{"formula": "potassium tetrafluoropalladate(II) (K₂PdF₄)", "sg": "P4/mmm", "xc": "PET-MAD-S 1.6 (machine-learned potential)", "Hill shear modulus [GPa]": 13.49, "E_Hill [GPa]": 34.36, "C11 [GPa]": 49.99, "C12 [GPa]": 12.56, "C13 [GPa]": 15.40, "C33 [GPa]": 41.56}
{"formula": "ordered In₀.₅Al₀.₅N", "sg": "R3̄m", "xc": "PBEsol", "Hill shear modulus [GPa]": 136.1, "E_Hill [GPa]": 337.0, "C11 [GPa]": 412.5, "C12 [GPa]": 131.1, "C13 [GPa]": 93.11}
{"formula": "bcc molybdenum", "xc": "PET-OMAD-S (machine-learned potential)", "Hill shear modulus [GPa]": 92.32, "E_Hill [GPa]": 247.5, "C11 [GPa]": 425.0, "C12 [GPa]": 175.3, "C44 [GPa]": 75.31, "highest zone-center phonon frequency of the computed cell [cm^-1]": 218.7, "experiment": "shear modulus 116 GPa (bcc), Young's modulus 320 GPa (fiber), C11 460 GPa (single crystal, 293 K, ultrasonic), C12 172 GPa (cubic, single crystal, 298 K, adiabatic), C44 110 GPa (bcc)"}
{"formula": "Hf3VN4", "sg": "Pm-3m", "xc": "PET-OMat-S (machine-learned potential)", "remark": "not the ground state", "Hill shear modulus [GPa]": 144.9, "E_Hill [GPa]": 365.7, "C11 [GPa]": 543.2, "C12 [GPa]": 112.0, "C44 [GPa]": 110.5, "Poisson's ratio ν_H in the Hill approximation": 0.262}
{"formula": "ScInGaN₃", "sg": "P3m1", "xc": "PBEsol", "Hill shear modulus [GPa]": 106.3, "E_Hill [GPa]": 271.6, "C11 [GPa]": 377.5, "C12 [GPa]": 139.3, "C13 [GPa]": 101.0}
{"formula": "InAuPtSn", "sg": "P3m1", "xc": "PET-MAD-S 1.6 (machine-learned potential)", "Hill shear modulus [GPa]": 27.20, "E_Hill [GPa]": 74.09, "C11 [GPa]": 112.3, "C12 [GPa]": 81.91, "C13 [GPa]": 57.61, "C33 [GPa]": 195.7}
{"formula": "Al₂NP", "sg": "R3m", "xc": "vdW-DF-C09", "Hill shear modulus [GPa]": 55.04, "E_Hill [GPa]": 141.7, "C11 [GPa]": 181.0, "C12 [GPa]": 62.99, "C13 [GPa]": 64.43, "C33 [GPa]": 265.5}
{"formula": "Li₂CuSn", "sg": "F4̄3m", "xc": "PET-OMat-S (machine-learned potential)", "Hill shear modulus [GPa]": 32.38, "E_Hill [GPa]": 81.02, "C11 [GPa]": 74.19, "C12 [GPa]": 44.31, "C44 [GPa]": 53.99, "Poisson's ratio ν_H in the Hill approximation": 0.251}
{"formula": "fluorite-type barium fluoride", "xc": "LDA", "Hill shear modulus [GPa]": 27.08, "E_Hill [GPa]": 72.17, "C11 [GPa]": 105.1, "C12 [GPa]": 55.24, "C44 [GPa]": 28.61, "Poisson's ratio ν_H in the Hill approximation": 0.333, "experiment": "shear modulus 25 GPa (cubic, 293 K, polycrystal average from single-crystal data), Young's modulus 65 GPa (cubic, 293 K, polycrystal average from single-crystal data), C11 89.2 GPa, C12 41.57 GPa (single crystal, 298 K), C44 25.3 GPa (frankdicksonite, single crystal, 298 K), Poisson's ratio 0.31 (cubic, 293 K, polycrystal average from single-crystal data)"}
{"formula": "wakefieldite (yttrium orthovanadate)", "xc": "PET-OMAD-S (machine-learned potential)", "Hill shear modulus [GPa]": 49.56, "E_Hill [GPa]": 132.3, "C11 [GPa]": 238.7, "C12 [GPa]": 49.77, "C13 [GPa]": 83.84, "C33 [GPa]": 306.4, "experiment": "Young's modulus 133 GPa, C11 244.5 GPa (zircon, 300 K, ultrasonic), C12 48.9 GPa, C13 81.2 GPa, C33 313.7 GPa (zircon, 300 K, ultrasonic)"}
{"formula": "BaPbMo2O8", "sg": "I-4", "xc": "PET-OMAD-S (machine-learned potential)", "Hill shear modulus [GPa]": 21.10, "E_Hill [GPa]": 57.08, "highest zone-center phonon frequency of the computed cell [cm^-1]": 865.3, "formation energy referenced to the I41/a phases of BaMoO₄ and PbMoO₄ [meV atom⁻¹]": 5.534, "Poisson's ratio ν_H in the Hill approximation": 0.353, "longitudinal sound velocity v_l (polycrystalline) [km/s]": 3.963}
{"formula": "WCo₂Al", "sg": "P4/mmm", "xc": "SevenNet-0 (machine-learned potential)", "Hill shear modulus [GPa]": 51.55, "E_Hill [GPa]": 143.9, "C11 [GPa]": 239.2, "C12 [GPa]": 204.6, "C13 [GPa]": 227.6, "C33 [GPa]": 328.1}
{"formula": "Zn₄SeO₃", "sg": "P4̄3m", "xc": "PET-OMAD-S (machine-learned potential)", "Hill shear modulus [GPa]": 27.56, "E_Hill [GPa]": 76.48, "highest zone-center phonon frequency of the computed cell [cm^-1]": 437.0, "formation energy referenced to the F4̄3m phases of ZnSe and ZnO [meV atom⁻¹]": 124.6, "Poisson's ratio ν_H in the Hill approximation": 0.388, "longitudinal sound velocity v_l (polycrystalline) [km/s]": 5.095}
{"formula": "Rb3LiI4", "sg": "Pm-3m", "xc": "PET-OMAD-S (machine-learned potential)", "Hill shear modulus [GPa]": 5.75, "E_Hill [GPa]": 14.87, "highest zone-center phonon frequency of the computed cell [cm^-1]": 94.23, "Poisson's ratio ν_H in the Hill approximation": 0.294, "longitudinal sound velocity v_l (polycrystalline) [km/s]": 2.337, "transverse elastic wave velocity in the polycrystal [km/s]": 1.263}
{"formula": "NbC", "sg": "P63/mmc", "case": "on the lattice of NbN", "xc": "PET-MAD-S 1.6 (machine-learned potential)", "Hill shear modulus [GPa]": 234.1, "E_Hill [GPa]": 564.3, "C11 [GPa]": 651.8, "C12 [GPa]": 273.7, "C13 [GPa]": 13.69, "C33 [GPa]": 969.4, "experiment": "unstrained NbC (Fm-3m): Young's modulus 580 GPa; unstrained NbC (cubic, Fm-3m): shear modulus 200 GPa (293 K)"}
{"formula": "Cs₄Cl₃F", "sg": "Pm3̄m", "xc": "PBEsol", "Hill shear modulus [GPa]": 7.24, "E_Hill [GPa]": 18.86, "highest zone-center phonon frequency of the computed cell [cm^-1]": 124.5, "Poisson's ratio ν_H in the Hill approximation": 0.302, "longitudinal sound velocity v_l (polycrystalline) [km/s]": 2.683, "transverse elastic wave velocity in the polycrystal [km/s]": 1.428}